TiTaNi4 (F-43m) by MACE-MPA-0 (machine-learned potential) → formation energy -0.29 eV per atom
infinite-layer CaCuO2, ε_biax = -1.5% in the (100) plane by PET-MAD-S 1.6 (machine-learned potential) → energy relative to the unstrained cell 3.973 meV/atom, mean in-plane stress, positive in tension -3.835 GPa
GaSb (Cmcm) by PET-MAD-S 1.6 (machine-learned potential) → formation energy 0.07 eV per atom [experiment: GaSb (F-43m): formation enthalpy -41.9 kJ/mol]
HgS (P6_3mc), ε_[11-20] = +1%, uniaxial by PBEsol → energy relative to the unstrained cell 0.334 meV/atom, uniaxial stress, positive in tension 0.424 GPa
NiSi2 (I4/mcm), +2.4% (001) biaxial strain, out-of-plane dimension fixed by PBEsol → density of states within about 0.2 eV of the Fermi level 0.350 states/eV per atom, energy relative to the unstrained cell 17.88 meV/atom, mean in-plane stress, positive in tension 9.274 GPa
Ta2VN3 (P-6m2) by r2SCAN (remark: doubtful) → density of states within about 0.2 eV of the Fermi level 0.053 states/eV per atom
TlPbI3 (Pm-3m) by rVV10 → computed band gap 1.28 eV [experiment: TlPbI3 (perovskite-like): band gap 2.3 eV]
CoFe (Pm-3m) by r2SCAN → elastic constant C12 141.8 GPa, elastic constant C44 147.2 GPa, largest spin moment on one atom 3.107 μB, Poisson's ratio (Hill average) 0.252, longitudinal speed of sound in a polycrystal 6.506 km/s, transverse speed of sound in a polycrystal 3.744 km/s [experiment: ordered moment 3 μB (B2, for Fe, ordered alloy, approximate value, polarised neutron diffraction)]
LiAuF2 (P4/mmm) by PBEsol+U (remark: doubtful) → density of states within about 0.2 eV of the Fermi level 0.084 states/eV per atom
W2TeO9 (Cmmm), ε_[001] = -3.6%, uniaxial by PET-OMat-S (machine-learned potential) → volume 14.9 Å³ per atom
Zn5S3Te2 (R3m) by PBEsol → lattice constant a 3.991 Å, lattice constant c 48.95 Å, density 5.004 g/cm³, mean distance to the nearest neighbour 2.393 Å, shortest distance from Zn to its first shell of neighbours 2.300 Å, longest distance from Zn to its first shell of neighbours 2.623 Å
Nb2C (P-3m1), ε_biax = +0.8% in the (0001) plane by PBEsol → lattice constant a 3.133 Å, lattice constant c 4.922 Å, density 7.852 g/cm³, mean distance to the nearest neighbour 2.187 Å, shortest distance from Nb to its first shell of neighbours 2.187 Å, longest distance from Nb to its first shell of neighbours 2.187 Å [experiment: unstrained Nb2C (Mo2C type, P-3m1): a = 3.122, c = 4.964 Å, density 7.85 g/cm³ (x-ray)]
Ni2Ge (Pnma), -1.5% biaxial strain in the (010) plane by CHGNet 0.3.0 (machine-learned potential) → energy relative to the unstrained cell 1.700 meV/atom, mean in-plane stress, positive in tension -1.737 GPa
PbGeO4 (Cmmm) by HSE06 → computed band gap 0.42 eV
RuPdNi2Ge4 (Pm) by PBE → formation energy -0.26 eV per atom
Ga2TeSe (P-6m2) by PBE+D3(BJ) (remark: doubtful: the gap is so narrow that the bands may be crossed or inverted) → computed smallest direct gap 0.121 eV [experiment: GaTe0.5Se0.5 (alloy, monoclinic, C2/m): band gap 1.8 eV (nanostructure, photoluminescence)]
Ga2Al3BN6 (Cm) by r2SCAN → hole mass (harmonic mean over directions) 0.700 m_e
HfZrGe2O8 (I-4m2) by PBEsol → elastic Debye temperature 543.2 K
pyrite-type PtBi2 by r2SCAN → density of states within about 0.4 eV of the Fermi level 0.314 states/eV per atom
Ga5AlN6 (R3), ε_biax = -1.6% in the (0001) plane by r2SCAN+rVV10 → volume 10.9 Å³ per atom
HfNbSi4 (F222) by RPBE → density of states within about 0.2 eV of the Fermi level 0.232 states/eV per atom
CsLiH4SO5 (Cm) by HSE06@PBE → computed smallest direct gap 6.229 eV
WHf2SiO8 (Pm), P = 1.5 GPa by LAK → computed smallest direct gap 0.463 eV
Al4PSbAs2 (I-4), +2.4% biaxial strain in the (110) plane by GFN1-xTB (tight binding) → energy relative to the unstrained cell 9.829 meV/atom, mean in-plane stress, positive in tension 2.873 GPa
In2SeS (P-6m2) by r2SCAN → mean electron effective mass 0.14 electron masses
Ga3AlSb4 (P3m1) by GLLB-SC → computed smallest direct gap 0.396 eV
MgCd4Zn3O8 (Pm) by LDA → mean electron effective mass 0.09 electron masses
Zr3NbTi4Si8 (Pmm2) by r2SCAN (remark: doubtful: it includes the strain energy of another functional's geometry) → formation energy -0.48 eV per atom
MgZnO2 (P3m1), +2.4% (0001) biaxial strain, out-of-plane dimension fixed by PET-OMat-S+D3(BJ) (machine-learned potential) → energy relative to the unstrained cell 12.01 meV/atom, mean in-plane stress, positive in tension 6.433 GPa
NiWO4 (P2/c) by r2SCAN → lattice constant a 4.586 Å, lattice constant b 5.663 Å, lattice constant c 4.919 Å, density 7.967 g/cm³, mean distance to the nearest neighbour 1.883 Å, β of the conventional cell 90.06 ° [experiment: a = 4.599, b = 5.661, c = 4.907 Å (powder, on the paper's own axes)]
K2NiF4-type Sr2MnO4, shear strain of +2.25% between the [100] and [001] directions by LDA → mean distance to the nearest neighbour 2.047 Å, shortest distance from O to its first shell of neighbours 1.855 Å, longest distance from O to its first shell of neighbours 1.928 Å
CdGa5P4 (R3m) by SevenNet-0 (machine-learned potential) → bulk modulus 56 GPa